HSE06@PBE gives NaLiB2Cl8 [Amm2, No. 38] a calculated minimum direct band gap of 7.137 eV.
mBJ gives magnesium zinc oxide (MgZnO2) [Cm, No. 8] (+0.75% biaxial strain in the (001) plane) a calculated minimum direct band gap of 3.739 eV. Measurements on MgZnO2 (alloy, P63mc) find a band gap of 4.5 eV (film).
HSEsol predicts that MoSTe [R3m, No. 160] (+1.2% biaxial strain in the (0001) plane) has a calculated minimum direct band gap of 1.846 eV.
PBE gives HfZrO4 (HZO) [P-4m2, No. 115] (+1.2% biaxial strain in the (001) plane) a calculated minimum direct band gap of 4.169 eV.
GW (G₀W₀@PBE) predicts that magnesium zinc oxide (MgZn2O3) [P-3m1, No. 164] has a calculated minimum direct band gap of 3.107 eV. Experiment gives MgZn2O3 (alloy, P63mc) a band gap of 3.99 eV (film, optical transmission).
PBE gives potassium scandium hafnium oxide (KScHf2O6) [Amm2, No. 38] (at 5 GPa) a calculated minimum direct band gap of 3.659 eV.
r2SCAN gives YAlN2 [R-3m] a calculated minimum direct band gap of 2.539 eV.
PBEsol predicts that scandium copper indium oxide (ScCu2InO4) [C2/m, No. 12] (-0.75% biaxial strain in the (001) plane) has a calculated minimum direct band gap of 1.312 eV.
PBEsol+D3(BJ) predicts that wurtzite ZnS [P63mc] (-1.5% biaxial strain in the (0001) plane) has a calculated minimum direct band gap of 2.265 eV. When unstrained ZnS (2H, P63mc) is measured, the band gap is 3.89 eV.
HSE06 predicts that a freestanding sheet of GeSe2 (germanium diselenide) (+1.6% biaxial strain in its plane) has a calculated minimum direct band gap of 1.132 eV.
PBE predicts that Li6SiMoO8 [Pm, No. 6] (-1.5% biaxial strain in the (001) plane) has a calculated minimum direct band gap of 2.679 eV.
HSE06@PBE gives Zr3N4 [I-43d] a calculated minimum direct band gap of 2.865 eV. Experiment gives Zr3N4 (cubic (c-Zr3N4), I-43d) a band gap of 1.6 eV.